Calculated properties

compound; symmetry; theory; computed band gap E_g [eV]; lab value
Cu2SnBr3Cl3; R3, no. 146; hybrid DFT (HSE06); 1.88; -
CsPbClF2; P4/mbm, no. 127; hybrid DFT (HSE06); 3.56; -
LiF; Fm-3m; an optimally tuned hybrid; 15.39; band gap 13.6 eV (direct, at zone centre)
Li6B5C7; P-62m, no. 189; DFT (PBE); 0.00; -
cotunnite-type lead bromide; -; G0W0 with spin-orbit coupling; 3.98; band gap 4.1 eV (8 K, two-photon excitation spectroscopy)
KTcAs; P4/nmm, no. 129; r2SCAN+rVV10; 0.00; -
Pb4Br5Cl3; Pm; G0W0 with spin-orbit coupling; 4.27; -
SrNiF6; R-3m; hybrid DFT (HSE06); 3.92; -
RbVF4; P4/mmm; r2SCAN+U; 1.71; -
Ba2AsCl; R-3m, no. 166; HSEsol; 1.68; -
CsAu2Sb; P4/nmm, no. 129; hybrid DFT (HSE06); 0.85; -
PbSnF8; I-4m2, no. 119; r2SCAN+rVV10; 2.85; -
ordered PdSe0.5S1.5; Cc, no. 9; optB86b-vdW; 0.92; -
Pb2HgCrO6; P-1, no. 2; hybrid DFT (HSE06); 2.90; -
Be3H4F2; C2, no. 5; hybrid DFT (HSE06); 7.27; -
AgCNO; Cmcm, no. 63; hybrid DFT (HSE06); 3.33; optical gap 4.0 eV (optical)
LaAu2Sn; Fm-3m, no. 225; DFT (r2SCAN); 0.00; -
ordered AgTe0.5S1.5; Cc, no. 9; hybrid DFT (HSE06); 2.25; -
VReO6; R3; hybrid DFT (HSE06); 3.38; -
AgBiP2Se6; R3, no. 146; G0W0 with spin-orbit coupling; 1.98; AgBiP2Se6 (R-3): band gap 1.44 eV (single crystal, optical transmission)
Sr2Cu2ThSe5; C2/m, no. 12; r2SCAN+rVV10; 0.89; -
demicheleite-(Br) (BiSBr); Pnma; hybrid DFT (HSE06); 2.67; band gap 1.95 eV (experimental value quoted from Springer Materials)
ScRh3B; P4/m, no. 83; DFT (r2SCAN); 0.00; -
K2TaCl6 (potassium hexachlorotantalate(IV)); I4/mmm, no. 139; hybrid DFT (HSE06); 1.37; -
BaCS3; Pnma, no. 62; r2SCAN+rVV10; 1.21; -
AmBO3; Pnma; r2SCAN+rVV10; 0.77; -
La2S3 (lanthanum sulfide); Pnma, no. 62; hybrid DFT (HSE06); 1.73; La2S3 (phase not stated): band gap 2.91 eV
Li3LaSb2; P-3m1, no. 164; hybrid DFT (HSE06); 0.44; -
BaHgO2; R-3m, no. 166; HSE06 with spin-orbit coupling; 3.91; -
Ga2Al4O9; P-3c1; DFT (r2SCAN); 5.56; -
BaSrCdP2; Cmc21, no. 36; HSEsol; 1.53; -
Au4OF2; I-42d, no. 122; hybrid DFT (HSE06); 0.00; -